Calculated properties

crystal  space group  system  theory  remark  result  expt.
rhombohedral Ti2HfNb2C5  R3m  neutral vacancy on the Hf sublattice (V_Hf), supercell size: 40 atoms  HSE06 hybrid DFT  -  density of states within about 0.4 eV of the Fermi level 0.211 states/eV per atom  -
hexagonal HfZr2(11-20) surface  P6/mmm  film thickness 9.9 Å  HSE06 hybrid DFT  -  work function 4.33 eV  -
TiTaNb6  Amm2  neutral Ta vacancy, 32-atom cell, from the pure elements  DFT (PBEsol)  -  formation energy 2.61 eV  -
CrIr4Rh2Pd  P-4m2  -  DFT (PBEsol)  -  density of states within about 0.4 eV of the Fermi level 1.014 states/eV per atom; spin polarisation near the Fermi level 6.03 %; largest spin moment on one atom 0.767 μB; energy of mixing from CrRh6Pd and CrIr6Pd in the P4/mmm structure -12.44 meV/atom  -
Pt3S4Te2  C2/m  neutral Te vacancy, 27-atom cell, from the pure elements  DFT-LDA  doubtful: it includes the strain energy of another functional's geometry  formation energy 2.01 eV  -
AgCuAl3  P-3m1  (10-10) surface, 11.0 Å film  r2SCAN meta-GGA  doubtful  density of states within about 0.2 eV of the Fermi level 0.359 states/eV per atom  -
Ta4AlC3  P63/mmc  Na substituting for Ta (3-fold site), 12.5% Na  r2SCAN meta-GGA  -  density of states within about 0.4 eV of the Fermi level 0.285 states/eV per atom  -
trigonal TaSn2S3Se3  P3m1  neutral S antisite on the Se site (S_Se) (site 1 of 3), supercell size: 36 atoms  DFT-LDA  -  density of states within about 0.4 eV of the Fermi level 0.246 states/eV per atom  -
4H-Ge  P63/mmc  -  HSE06 hybrid DFT  -  calculated widest gap near the Fermi level 0.649 eV; calculated gap between filled and empty levels 0.649 eV  -
KNaMg2Bi2  P4mm  As substituting for Bi (site 1 of 2), 1 in 8  r2SCAN meta-GGA  -  lattice constant a 4.783 Å; lattice constant c 8.062 Å; mean distance from the doped site to its 4 nearest neighbours 2.719 Å; change in volume per atom -2.526 %  -
monoclinic TaW4Mo  P21/m  -  HSE06 hybrid DFT  -  density of states within about 0.4 eV of the Fermi level 0.315 states/eV per atom  -
tetragonal HgZnSe2(110) surface  I-42d  film thickness 10.4 Å  Stillinger-Weber (force field)  -  surface energy 0.72 J/m²  -
Ca3RhGa3Ge2  P-62m  (10-10) surface, 5.9 Å film  BEEF-vdW  -  density of states within about 0.2 eV of the Fermi level 1.029 states/eV per atom  -
monoclinic ZrTi3Mo4Ge4  Pm  -  mBEEF  doubtful: it includes the strain energy of another functional's geometry  formation energy -0.54 eV per atom  -
orthorhombic ScSn2Ge  Cmcm  -  r2SCAN meta-GGA  -  density of states within about 0.4 eV of the Fermi level 0.362 states/eV per atom  -
rhombohedral Mg2Pt3Si  R-3m  Mg-site Ca (Ca_Mg), substitution level 1/8  LAK  doubtful: it includes the strain energy of another functional's geometry  substitution energy -0.61 eV  -
rhombohedral ZrTa3C4  R-3m  neutral vacancy on the Ta sublattice (V_Ta) (site 1 of 2), supercell size: 32 atoms  r2SCAN meta-GGA  -  mean outward shift of the defect site's first shell of neighbours 0.071 Å; largest shift of a host atom 0.082 Å  -
Na2CrF4  P21/c  (010) surface, 14.0 Å film  r2SCAN+rVV10  -  surface energy 0.58 J/m²  -
trigonal HgZn2S2Te  P3m1  Te-site Se (Se_Te) (next to 4 Zn), substitution level 1/8  PET-OMat-S+D3(BJ) (machine-learned potential)  -  substitution energy -0.73 eV  -
foordite (Nb2SnO6)  -  -  AM05  -  calculated band gap 1.81 eV  band gap = 2.4 eV
Bi3Te4  R-3m  sheet, 2 layers  r2SCAN+D3(BJ)  -  cleavage energy 0.33 J/m²  -
SnTe  P63/mmc  (11-20) surface, 10.8 Å film  r2SCAN meta-GGA  -  work function 4.23 eV  SnTe (cubic, Fm-3m): work function = 5.4 eV (298 K)
orthorhombic Mg2Y3Au3In(010) surface  Amm2  film thickness 6.5 Å  HSE06 hybrid DFT  -  calculated band gap 0.00 eV  -
tetragonal IrNi3(110) surface  P4/mmm  film thickness 11.0 Å  r2SCAN+rVV10  -  density of states within about 0.2 eV of the Fermi level 1.286 states/eV per atom; spin polarisation near the Fermi level -47.70 %; largest spin moment on one atom 1.018 μB  -